Calculated properties

Fe$_{3}$NiN (Pm-3m) was studied in SCAN, where its net magnetic moment μ equals 1.7 Bohr magnetons per atom. Experimentally, it has a saturation moment per atom of 1.44 μB.

Within WC, MnCo (P4/mmm) (-3% biaxial strain in the (110) plane, other dimensions held) is found to have a net magnetic moment μ of 0.3 Bohr magnetons per atom.

CoPt$_{2}$Ni (Cm) (-1.5% uniaxial strain along [100]) was studied in GGA-PBEsol, where its net magnetic moment μ equals 0.8 Bohr magnetons per atom.

Na$_{3}$MnCPO$_{7}$ (P2$_{1}$/m) (+1% uniaxial strain along [001]) was studied in PBE+U, where its net magnetic moment μ equals 0.4 Bohr magnetons per atom.

Within LDA, CoAl (R-3m) (spins alternating (10-11) planes) is found to have a net magnetic moment μ of 0.0 Bohr magnetons per atom.

Ti$_{2}$Ta$_{2}$Ni$_{2}$C (I-4m2) was studied in GGA-PBE, where its net magnetic moment μ equals 0.0 Bohr magnetons per atom.

Within WC, CsCl-type MnPt (remark: not the ground state) is found to have a net magnetic moment μ of 2.2 Bohr magnetons per atom.

Ba$_{2}$FeNbO$_{6}$ (P4/mmm) (-1.5% biaxial strain in the (001) plane) was studied in revTPSS (remark: not the ground state), where its net magnetic moment μ equals 0.4 Bohr magnetons per atom.

Within GGA-PBE, GdAlO3 (R-3c) (+2% uniaxial strain along [1-100]) is found to have a net magnetic moment μ of 1.4 Bohr magnetons per atom.

FeCoNi (Imm2) (+3% biaxial strain in the (001) plane, other dimensions held) was studied in GGA-PBE, where its net magnetic moment μ equals 1.7 Bohr magnetons per atom. In experiments on unstrained Fe0.3333Co0.3333Ni0.3333 (alloy, Fm-3m), the saturation moment per atom is 1.7 μB (5 K, SQUID magnetometry).

Within r²SCAN, WNb2Mo3Co7 (R3m) (+1.5% biaxial strain in the (11-20) plane, other dimensions held) is found to have a net magnetic moment μ of 0.9 Bohr magnetons per atom.

Within r²SCAN, CoAl2 (P-3m1) is found to have a net magnetic moment μ of 0.3 Bohr magnetons per atom.

Mn$_{3}$ZnC (Pm-3m) (spins ferromagnetic) was studied in rSCAN, where its net magnetic moment μ equals 1.7 Bohr magnetons per atom. In experiments on Mn3ZnC (cubic perovskite, Pm-3m), the saturation moment per atom is 0.942 μB (ferromagnetic cubic phase, extrapolated from 231 K).

Within GGA-PBE, Mo2FeCo3Ga2 (Pn-3m) is found to have a net magnetic moment μ of 0.6 Bohr magnetons per atom.

Fe$_{2}$CoPd (P4/mmm) (on the lattice of Fe2CoNi) was studied in GGA-PBEsol, where its net magnetic moment μ equals 1.4 Bohr magnetons per atom.

K$_{2}$MgCrF$_{6}$ (I4/mmm) was studied in r²SCAN, where its net magnetic moment μ equals 0.4 Bohr magnetons per atom.

HfVS$_{4}$ (P2$_{1}$/m) was studied in HSE06, where its net magnetic moment μ equals 0.2 Bohr magnetons per atom.

Cr$_{3}$Ta$_{3}$C$_{4}$ (P-3m1) (at 5 GPa) was studied in GGA-PBE, where its net magnetic moment μ equals 0.2 Bohr magnetons per atom.

Within rev-vdW-DF2, FeNbS$_{4}$ (P-6m2) (+1.5% biaxial strain in the (0001) plane) is found to have a net magnetic moment μ of 0.2 Bohr magnetons per atom.

Within GGA-PBE, VIrSi (P-62m) is found to have a net magnetic moment μ of 0.4 Bohr magnetons per atom.

Within GGA-PBEsol, Pb2FeNbO6 (Amm2) is found to have a net magnetic moment μ of 0.4 Bohr magnetons per atom.

Within GGA-PBEsol, Mn$_{2}$PtPd$_{5}$ (P4/mmm) is found to have a net magnetic moment μ of 1.1 Bohr magnetons per atom.

Within LDA, VWO5 (Amm2) is found to have a net magnetic moment μ of 0.1 Bohr magnetons per atom.

Ca5Ni2Sb6 (Pbam) was studied in GGA-PBE, where its net magnetic moment μ equals 0.0 Bohr magnetons per atom.